Computed values

compound	symmetry	system	method	average volume per atom [Å³ per atom]	experimental value
copper(I) dicyanamide	No. 63	-	r2SCAN+D3(BJ)	12.7	-
MgCuZn	I4mm	-	r²SCAN	14.8	-
chalcopyrite zinc germanium diarsenide	-	-	HISS	22.3	volume = 22.40 Å³/atom (diffraction)
ScGaAlN<sub>3</sub>	No. 44	-	MACE-MPA-0 (machine-learned potential)	10.0	-
RbK2TeH	P4/mmm, no. 123	-	LDA	29.0	-
CsNdS<sub>2</sub>	No. 194	-3% biaxial strain in the (0001) plane	PBEsol+U	28.7	-
CuAlSnSe4	I-4	+2% biaxial strain in the (001) plane	HSE	25.9	-
NbWRu6Si4	I4/mmm, No. 139	at 6 GPa	GGA-PBEsol	12.9	-
InAlGa2O6	Cm, No. 8	-	HSE	11.0	-
CdSb-type zinc monoarsenide	-	at 8 GPa	GGA-PBEsol	17.4	ZnAs (Pbca) at ambient pressure: volume = 19.49 Å³/atom (300 K, diffraction)
ZrRuRhGa	No. 216	-	GGA-PBEsol	15.1	-
rhombohedral indium(II) selenide	-	-1.6% uniaxial strain along [11-20]	r2SCAN+D3(BJ)	29.4	-
W<sub>4</sub>Si<sub>3</sub>Ge<sub>5</sub>	No. 44	at 10 GPa	r2SCAN+SOC	13.8	-
Ba<sub>8</sub>Sb<sub>3</sub>P	No. 38	-	HSE	41.6	-
geikielite (magnesium titanium trioxide)	-	-3.6% uniaxial strain along [1-100]	r²SCAN	10.1	unstrained MgTiO3 (R-3): volume = 10.25 Å³/atom (diffraction)
BaSrAu<sub>4</sub>Ag<sub>2</sub>Zn<sub>4</sub>	No. 12	at 6 GPa	r²SCAN	19.8	-
La3CuN	P4/mmm	-	WC	22.7	-
RhPdAg4	Pmmm	-	r²SCAN	16.2	-
Ba<sub>2</sub>GaNbO<sub>6</sub>	No. 225	-3% biaxial strain in the (111) plane	r²SCAN	12.6	-
HfIrAu<sub>2</sub>	No. 123	-	vdW-DF3-opt2	16.9	-
Rb<sub>5</sub>KO<sub>2</sub>Te	No. 123	-	HISS	37.7	-
MgZnO<sub>2</sub>	No. 160	-1% biaxial strain in the (0001) plane	r²SCAN	11.7	-
VPd	No. 51	-	mBEEF	13.7	-
B2 RuAl	Pm-3m	-1.2% uniaxial strain along [001]	r²SCAN	13.2	unstrained RuAl (Pm-3m): volume = 13.39 Å³/atom (diffraction)